Computed values

Au<sub>8</sub>Zn<sub>2</sub>Cd [C2/m, No. 12]; DFT-PBEsol; V/N: 16.6 Å³ per atom
TiRh [P4/mmm, No. 123], [001] axis strained uniaxially by -1.5%; DFT-PBEsol; V/N: 14.4 Å³ per atom; vs lab value: unstrained TiRh (P4/mmm): volume = 14.95 Å³/atom (diffraction)
Rb4TeSSe4 [No. 8], (100)-plane biaxial strain: +1.6%; DFT-r2SCAN; V/N: 35.8 Å³ per atom
Pt3Ni3Ge4 [Cm], at 5 GPa; DFT-r2SCAN; V/N: 14.2 Å³ per atom
ErRhIn<sub>5</sub> [P4/mmm, No. 123]; DFT-r2SCAN; V/N: 22.8 Å³ per atom
AgI<sub>3</sub> [R-3m, No. 166], at 3 GPa; vdW-DF2; V/N: 38.7 Å³ per atom
MnCr<sub>6</sub>Al<sub>5</sub> [Cmmm, No. 65]; MACE-MPA-0 (machine-learned potential); V/N: 13.8 Å³ per atom
MgV<sub>2</sub>O<sub>5</sub> [Cmcm, No. 63]; DFT-r2SCAN; V/N: 12.6 Å³ per atom
WGe2 [I4/mmm]; DFT-PBEsol; V/N: 14.9 Å³ per atom
Co<sub>4</sub>Rh [I4/m, No. 87]; optPBE-vdW; V/N: 11.8 Å³ per atom
MgZnSnAl<sub>2</sub> [I4mm, No. 107]; DFT-PBEsol; V/N: 20.3 Å³ per atom
YSc<sub>3</sub>O<sub>6</sub> [R-3, No. 148]; rSCAN; V/N: 13.2 Å³ per atom